Computed values

tetragonal Y2CrAlO6 (P4/mmm) was studied in DFT-PBEsol (remark: not the ground state; doubtful: the gap is so narrow that the bands may be crossed or inverted), where its theoretical band gap equals 0.14 eV. cubic Zn6TiO8 (Fm-3m) was studied in B1WC, where its theoretical band gap equals 2.88 eV. Within PBE0, tetragonal EuHCl (P4/nmm) (+0.5% uniaxial deformation along [110]) is found to have a theoretical band gap of 2.71 eV. Measurements on unstrained MgCu2SiS4 (Pmn21) find a band gap of 3.2 eV (powder, UV/Vis/NIR diffuse reflectance). wurtzite-stannite MgCu2SiS4 (+0.5% biaxial strain parallel to (001)) was studied in r²SCAN0, where its theoretical band gap equals 4.05 eV. Within TASK, orthorhombic NbV2Si (Ama2) is found to have a theoretical band gap of 0.00 eV. Experimentally, unstrained NbN (δ, cubic, Fm-3m) has a band gap of 0 eV (a metal, no gap). cubic NbN (Fm-3m) (fixed HfN cell) was studied in DFT-HSE06, where its theoretical band gap equals 0.00 eV. Cd4GeSiO8 (P2/m) (on the lattice of Cd4SnSiO8) was studied in DD-RSH-CAM, where its theoretical band gap equals 2.70 eV. Experimentally, SrTaNO2 (I4/mcm) has an optical gap of 2.1 eV (powder, diffuse reflectance onset). Within DFT-HSE06, orthorhombic SrTaNO2 (Ima2) is found to have a theoretical band gap of 1.79 eV. tetragonal Pt8Ge (I4/mmm) was studied in r²SCAN+rVV10, where its theoretical band gap equals 0.00 eV. rhombohedral LiAlSnPbO6 (R3) was studied in mBEEF, where its theoretical band gap equals 1.70 eV. When NbO2 (I41/a) is measured, the band gap is 0.88 eV. Within DFT-HSE06, monoclinic NbO2 (C2/m) (remark: doubtful) is found to have a theoretical band gap of 0.48 eV. Within PBEsol+DMFT, NbCuNi (Pma2) is found to have a theoretical band gap of 0.00 eV. Within vdW-DF-cx, rhombohedral Sr2PtAl (R3m) is found to have a theoretical band gap of 0.00 eV. Within HSE06@PBE, Mg2SiGeO6 (P1) is found to have a theoretical band gap of 2.51 eV. Within DFT-HSE06, monoclinic TlGeTe3 (P21/m) (under 2 GPa pressure) is found to have a theoretical band gap of 0.00 eV. triclinic C32H26P2O4 (P-1) was studied in DSH, where its theoretical band gap equals 2.37 eV.